Calculated properties

The neutral V_Na defect (site 2 of 2) in Na₂TaNbO₆ (space group No. 5) (30-atom supercell) was studied in PBEsol, where its calculated widest band gap in the vicinity of the Fermi level equals 3.876 eV and its calculated gap between the highest occupied and lowest unoccupied levels equals 0.000 eV.
The P_S defect (site 3 of 4) in HfSnS₄ (space group No. 156) (site fraction 1/16) was studied in HSEsol, where its calculated widest band gap in the vicinity of the Fermi level equals 1.254 eV and its calculated gap between the highest occupied and lowest unoccupied levels equals 0.000 eV.
titanium(IV) oxide-II (space group No. 60) was studied in PBEsol+U, where its calculated widest band gap in the vicinity of the Fermi level equals 2.949 eV and its calculated gap between the highest occupied and lowest unoccupied levels equals 2.949 eV. In the lab, TiO2 (Pbcn) shows a band gap of 3.18 eV (powder, nanostructure, valence-loss EELS and UV-VIS diffuse reflectance).
Within RPBE, Sn substituting for Ga in GaAl2N3 (space group P3m1) (1 in 4) is found to have a calculated widest band gap in the vicinity of the Fermi level of 2.559 eV and a calculated gap between the highest occupied and lowest unoccupied levels of 0.000 eV. When GaAl2N3 (alloy, P63mc) is measured, the band gap is 4.87 eV (film, optical transmittance and reflectance).
Within GFN1-xTB (tight binding), a neutral W vacancy in a sheet of WSSe (36-atom cell) is found to have a calculated widest band gap in the vicinity of the Fermi level of 1.006 eV and a calculated gap between the highest occupied and lowest unoccupied levels of 0.456 eV.
Within LDA, Mo4S3Se2Te3 (space group Cm) is found to have a calculated widest band gap in the vicinity of the Fermi level of 0.386 eV and a calculated gap between the highest occupied and lowest unoccupied levels of 0.386 eV.
The Mo_W defect in Li₂ZrWO₆ (space group No. 146) (site fraction 1/4) was studied in HSE06@PBE, where its calculated widest band gap in the vicinity of the Fermi level equals 4.681 eV and its calculated gap between the highest occupied and lowest unoccupied levels equals 4.681 eV.
B1 zinc monoxide was studied in HSE06@PBE (remark: doubtful: the step to a band edge, which was taken from another method's bands, may not hold here), where its calculated widest band gap in the vicinity of the Fermi level equals 2.386 eV and its calculated gap between the highest occupied and lowest unoccupied levels equals 2.386 eV. When ZnO (P63mc) is measured, the band gap is 3.34 eV.
Within LDA, the C_N defect (site 1 of 4) in GeSi₂N₄ (space group No. 11) (x_C = 12.5%) is found to have a calculated widest band gap in the vicinity of the Fermi level of 1.736 eV and a calculated gap between the highest occupied and lowest unoccupied levels of 0.000 eV.
Within MS2, rhombohedral chromic sulfide (space group No. 148) is found to have a calculated widest band gap in the vicinity of the Fermi level of 1.078 eV and a calculated gap between the highest occupied and lowest unoccupied levels of 1.078 eV. Experimentally, it has a band gap of 0.98 eV (powder, UV-Vis absorption).
The neutral Luᵢ defect in LuScSi₂O₇ (space group No. 5) (33-atom supercell) was studied in PBE, where its calculated widest band gap in the vicinity of the Fermi level equals 3.649 eV and its calculated gap between the highest occupied and lowest unoccupied levels equals 0.154 eV.
InGaS₃ (space group No. 155) was studied in HSE06, where its calculated widest band gap in the vicinity of the Fermi level equals 1.460 eV and its calculated gap between the highest occupied and lowest unoccupied levels equals 1.460 eV. When InGaS3 (P61) is measured, the band gap is 2.73 eV (imaging spectroscopic ellipsometry).
Within HSE06@PBE, the neutral P_As defect (site 2 of 3) in Al₂AsP (space group No. 156) (48-atom supercell) is found to have a calculated widest band gap in the vicinity of the Fermi level of 1.917 eV and a calculated gap between the highest occupied and lowest unoccupied levels of 1.917 eV.
The neutral V_S defect (site 1 of 2) in Cd₂SSe (space group No. 160) (32-atom supercell) was studied in optB88-vdW, where its calculated widest band gap in the vicinity of the Fermi level equals 0.948 eV and its calculated gap between the highest occupied and lowest unoccupied levels equals 0.948 eV.
LiLaTi₂O₆ (space group No. 25) was studied in r2SCAN+D3(BJ), where its calculated widest band gap in the vicinity of the Fermi level equals 2.597 eV and its calculated gap between the highest occupied and lowest unoccupied levels equals 2.597 eV.
Within LDA, the neutral Snᵢ defect in ZrSn₄S₁₀ (space group No. 164) (45-atom supercell) is found to have a calculated widest band gap in the vicinity of the Fermi level of 0.208 eV and a calculated gap between the highest occupied and lowest unoccupied levels of 0.000 eV.
Within LDA, WMo₃Se₈ (space group No. 187) is found to have a calculated widest band gap in the vicinity of the Fermi level of 0.691 eV and a calculated gap between the highest occupied and lowest unoccupied levels of 0.691 eV.
Within LAK, the Sn_Pb defect in galena (lead monosulfide) (space group No. 225) (site fraction 1/16) is found to have a calculated widest band gap in the vicinity of the Fermi level of 0.808 eV and a calculated gap between the highest occupied and lowest unoccupied levels of 0.808 eV. Measurements on undoped PbS (Fm-3m) find a band gap of 0.41 eV (bulk).
The neutral Liᵢ defect in antiferrodistortive strontium titanium trioxide (40-atom supercell) was studied in PBEsol, where its calculated widest band gap in the vicinity of the Fermi level equals 2.125 eV and its calculated gap between the highest occupied and lowest unoccupied levels equals 0.000 eV. Experiment gives undoped SrTiO3 (perovskite, I4/mcm) a band gap of 3.26 eV (single crystal, 3 K, optical absorption).
A neutral N vacancy (next to 2 Ge and 1 Si) in GeSiN2O (space group P1) (30-atom cell) was studied in PBE0@PBE (remark: doubtful), where its calculated widest band gap in the vicinity of the Fermi level equals 2.048 eV.
The neutral Alᵢ defect in Al₂PSb (space group No. 156) (36-atom supercell) was studied in mBJ, where its calculated widest band gap in the vicinity of the Fermi level equals 0.818 eV and its calculated gap between the highest occupied and lowest unoccupied levels equals 0.000 eV.
Within HSE06, BaBe₃O₄ (space group No. 190) is found to have a calculated widest band gap in the vicinity of the Fermi level of 5.846 eV and a calculated gap between the highest occupied and lowest unoccupied levels of 5.846 eV.
The Ge_P defect in TlInP₂S₇ (space group No. 5) (site fraction 1/6) was studied in PBE (remark: doubtful: the moment doesn't fit the electron count, so bands are partly filled on this k-mesh), where its calculated widest band gap in the vicinity of the Fermi level equals 1.709 eV and its calculated gap between the highest occupied and lowest unoccupied levels equals 0.000 eV.
Within HSE03, the Te_I defect in aurous iodide (space group No. 138) (+3% equibiaxial strain parallel to (001), Te doping level 25%) (remark: doubtful: the moment doesn't fit the electron count, so bands are partly filled on this k-mesh) is found to have a calculated widest band gap in the vicinity of the Fermi level of 0.940 eV, a calculated gap between the highest occupied and lowest unoccupied levels of 0.000 eV, a M_tot per cell of 0.774 μ_B and a maximum site-projected spin moment of 0.389 μ_B.
The Ni_Cu defect in zinc blende copper monobromide (site fraction 1/16) was studied in PBEsol, where its calculated widest band gap in the vicinity of the Fermi level equals 0.231 eV and its calculated gap between the highest occupied and lowest unoccupied levels equals 0.000 eV. Experimentally, undoped CuBr (F-43m) has a band gap of 3.08 eV (direct).
The Bi_Si defect (site 2 of 5) in SnSi₅C₆ (space group No. 156) (site fraction 1/20) was studied in PBEsol, where its calculated widest band gap in the vicinity of the Fermi level equals 0.491 eV and its calculated gap between the highest occupied and lowest unoccupied levels equals 0.000 eV.
InAlS₃ (space group No. 148) was studied in PBE0, where its calculated widest band gap in the vicinity of the Fermi level equals 2.999 eV and its calculated gap between the highest occupied and lowest unoccupied levels equals 2.999 eV.
Within HSE06, the Na_Mg defect in magnesium thioindate (space group No. 141) (site fraction 1/4) is found to have a calculated widest band gap in the vicinity of the Fermi level of 2.522 eV, a calculated gap between the highest occupied and lowest unoccupied levels of 0.000 eV, a M_tot per cell of 1 μ_B and a maximum site-projected spin moment of 0.111 μ_B.
O substituting for F in H4PF (space group P63mc) (1 in 6) was studied in r2SCAN, where its calculated widest band gap in the vicinity of the Fermi level equals 3.055 eV and its calculated gap between the highest occupied and lowest unoccupied levels equals 2.510 eV.
Within HSE06@PBE, the neutral V_O defect (3-fold site) in bridgmanite (magnesium metasilicate) (40-atom supercell) is found to have a calculated widest band gap in the vicinity of the Fermi level of 3.885 eV and a calculated gap between the highest occupied and lowest unoccupied levels of 3.885 eV. Experimentally, undoped MgSiO3 (enstatite, Pbca) has a band gap of 8.8 eV (300 K, normal-incidence specular reflectance).
Mo₂SSe₂Te (space group No. 156) was studied in LDA, where its calculated widest band gap in the vicinity of the Fermi level equals 0.266 eV and its calculated gap between the highest occupied and lowest unoccupied levels equals 0.266 eV.
Within PBE0@PBE, the Sb_Se defect (5-fold site) in dipotassium triselenide (space group No. 9) (site fraction 1/18) is found to have a calculated widest band gap in the vicinity of the Fermi level of 1.363 eV, a calculated gap between the highest occupied and lowest unoccupied levels of 1.363 eV, a M_tot per cell of 1 μ_B and a maximum site-projected spin moment of 0.182 μ_B.